DFT results

Cd₂SSe [P4̄m2], (001) plane strained biaxially by -2.4% | PBE | V/N: 27.2 Å^3/atom
TiMo7 [C2/m] | RPBE | V/N: 16.0 Å^3/atom
W₂SSe₃ [P3m1] | SevenNet-l3i5+D3(BJ) (machine-learned potential) | V/N: 19.3 Å^3/atom
PbHfBa₂O₆ [P4/mmm] | PBEsol | V/N: 14.9 Å^3/atom
zinc blende SiGe | PBEsol | V/N: 21.4 Å^3/atom
rock-salt HfN [Fm-3m], +2.25% biaxial strain in the (001) plane | MACE-MPA-0 (machine-learned potential) | V/N: 12.0 Å^3/atom [expt.: unstrained HfN (Fm-3m): volume 11.53 Å³/atom (diffraction)]
β-tridymite silica, (101̄0) plane strained biaxially by +0.8% | BKS (force field) | V/N: 17.1 Å^3/atom [expt.: unstrained SiO2 (P63/mmc): volume 15.23 Å³/atom (diffraction)]
SnGe₁₅ [P3m1] | PBEsol | V/N: 23.5 Å^3/atom
LiNbO2 [P63/mmc], +0.5% biaxial strain in the (0001) plane | MACE-MPA-0 (machine-learned potential) | V/N: 10.2 Å^3/atom [expt.: unstrained LiNbO2 (P63/mmc): volume 9.66 Å³/atom (diffraction)]
copper(II) selenide [P4/nmm] | r2SCAN+D3(BJ) | V/N: 18.6 Å^3/atom [expt.: CuSe (P63/mmc): volume 19.31 Å³/atom (diffraction)]
Li4SrSe2Br2 [P4/mmm], -0.75% uniaxial strain along [110] | PBE | V/N: 26.0 Å^3/atom
Cu₂SrO₃ [Cmmm], under 4.5 GPa | LDA | V/N: 12.0 Å^3/atom
AlHf₄N₃ [P6₃/mmc] | PET-OMat-S (machine-learned potential) | V/N: 13.8 Å^3/atom
PtLi₂Sb [F4̄3m] | r2SCAN | V/N: 15.8 Å^3/atom
YScTa2O8 [P2], -0.8% uniaxial strain along [010] | PBEsol | V/N: 12.0 Å^3/atom
LaSO [Cmce], uniaxially strained by +0.75% along [100] | MACE-MPA-0 (machine-learned potential) | V/N: 19.7 Å^3/atom [expt.: unstrained LaSO (Cmce): volume 19.43 Å³/atom (diffraction)]
AlB₃N₄ [Pmm2], under 3 GPa | GFN1-xTB (tight binding) | V/N: 9.8 Å^3/atom
CdHgSe2 [P3m1], -0.5% biaxial strain in the (0001) plane | PET-MAD-S 1.6 (machine-learned potential) | V/N: 29.2 Å^3/atom
zinc-blende AlAs [F-43m] | r2SCAN+D3(BJ) | V/N: 22.6 Å^3/atom [expt.: volume 22.67 Å³/atom (diffraction)]
GaAl₃B₂N₆ [P1] | PET-MAD-S 1.6+D3(BJ) (machine-learned potential) | V/N: 8.7 Å^3/atom
PbCa₃F₈ [Pm3̄m] | PBEsol+D3 | V/N: 14.1 Å^3/atom
TiWO5 [Pm], at 7.5 GPa | PBE | V/N: 11.6 Å^3/atom
o-hafnium oxide [Pca2₁] | revPBE | V/N: 11.4 Å^3/atom [expt.: HfO2 (P21/c): volume 11.53 Å³/atom (diffraction)]
Cu₃S₂Se [P6̄m2] | PBEsol | V/N: 17.2 Å^3/atom
orthorhombic Ba2SiO4 [Pnma] | rigid-ion Morse (force field) | V/N: 16.5 Å^3/atom [expt.: volume 15.84 Å³/atom (diffraction)]
GaIn₅P₅Sb [P3m1] | PBEsol | V/N: 25.9 Å^3/atom
CSi3 [P3m1] | LDA | V/N: 14.1 Å^3/atom
Hf3Nb2Al3 [P63/mcm] | PET-OMAD-S (machine-learned potential) | V/N: 18.5 Å^3/atom
Al₄Co₄Pr₃ [Cmcm] | PBE | V/N: 19.0 Å^3/atom
MnLuSi [Pnma] | PBE | V/N: 17.4 Å^3/atom [expt.: volume 17.65 Å³/atom (diffraction)]
wurtzite magnesium oxide, under 4.5 GPa | PBEsol | V/N: 10.7 Å^3/atom [expt.: MgO (Fm-3m) at ambient pressure: volume 9.34 Å³/atom (diffraction)]
Rh₂CuSe₄ [Fd3̄m], (001) plane strained biaxially by +0.8% | MACE-MPA-0 (machine-learned potential) | V/N: 20.4 Å^3/atom